Computed values

## AuRbS (Cmcm)
DFT-r2SCAN results
volume: 30.3 Å³ per atom
experiment: volume 29.63 Å³/atom (diffraction)

## F5GaLi2 (P4/mmm)
DFT-PBEsol results
volume: 13.6 Å³ per atom

## Cd4Se2STe (Pm)
HISS results
volume: 29.1 Å³ per atom

## PbRh10Sn (C2/m)
DFT-r2SCAN results
volume: 14.9 Å³ per atom

## FMg2N (I4_1/amd), P = 20 GPa
DFT-PBEsol results
volume: 9.4 Å³ per atom
experiment: FMg2N (I41/amd) at ambient pressure: volume 11.00 Å³/atom (diffraction)

## Mo2CSi (Imm2)
HSE03 results
volume: 11.8 Å³ per atom

## CaInLi2 (Fm-3m)
rSCAN results
volume: 22.1 Å³ per atom

## HgTe (F-43m)
WC results
volume: 33.7 Å³ per atom
experiment: volume 33.50 Å³/atom (diffraction)

## KVBr4Cl2 (I-4m2)
vdW-DF3-opt1 results
volume: 28.7 Å³ per atom

## Ag2Cu2MgSr (P-3m1)
HSE12s results
volume: 21.6 Å³ per atom

## CdGeIn2N4 (I-42m)
vdW-DF2 results
volume: 15.8 Å³ per atom

## BiIn4Ni (P4/mmm)
optPBE-vdW results
volume: 26.8 Å³ per atom

## Al3As2P (I-4m2), ε_biax = +0.8% in the (110) plane
DFT-r2SCAN results
volume: 22.2 Å³ per atom

## In2NiPd (Fm-3m)
DFT (LDA) results
volume: 15.5 Å³ per atom

## Co2Cr (Immm)
DFT-HSE06 results
remark: doubtful: the cell isn't fully relaxed
volume: 12.8 Å³ per atom

## W3Ti (Ama2)
DFT-r2SCAN results
volume: 16.1 Å³ per atom

## Cl2Se2Ti (P-1)
r2SCAN+D3(BJ) results
volume: 23.3 Å³ per atom

## BiGa (P4/nmm)
DFT-PBEsol results
volume: 25.6 Å³ per atom

## NiSi2Y2Zn (Pmm2), P = 10 GPa
DFT-HSE06 results
volume: 17.0 Å³ per atom

## CuRh3Al4 (Pmmm)
TPSS results
volume: 13.3 Å³ per atom

## Cd3Hg3S2Se4 (P1)
DFT-r2SCAN results
volume: 28.0 Å³ per atom

## Al2Cu4HfZn (P4/mmm)
SG4 results
volume: 13.7 Å³ per atom

## PbCuAgGeS3Se (P1)
DFT-PBEsol results
volume: 22.0 Å³ per atom

## Cu2HgSe2SiTe2 (Fmm2)
mBEEF results
volume: 25.2 Å³ per atom

## tetragonal YC2 (I4/mmm), -2% uniaxial strain along [110]
HISS results
volume: 13.6 Å³ per atom
experiment: unstrained YC2 (I4/mmm): volume 13.95 Å³/atom (diffraction)

## CaHf2O7Zr (C2)
DFT-r2SCAN results
volume: 15.4 Å³ per atom

## BaBiO6Pd (P312)
DFT-r2SCAN results
volume: 16.3 Å³ per atom

## Al2PSb (Pmc21), +1.2% uniaxial strain along [001]
MACE-MPA-0 (machine-learned potential) results
volume: 25.0 Å³ per atom

## InTe2Y (Amm2)
DFT-PBEsol results
volume: 27.7 Å³ per atom

## Cu2Nb3 (I4/mmm)
DFT-HSE06 results
volume: 15.7 Å³ per atom

## Ge3O8Si (C2/m)
DFT-r2SCAN results
volume: 8.9 Å³ per atom

## Bi3Cs3SSe5 (Cm)
PET-OMAD-S (machine-learned potential) results
volume: 32.5 Å³ per atom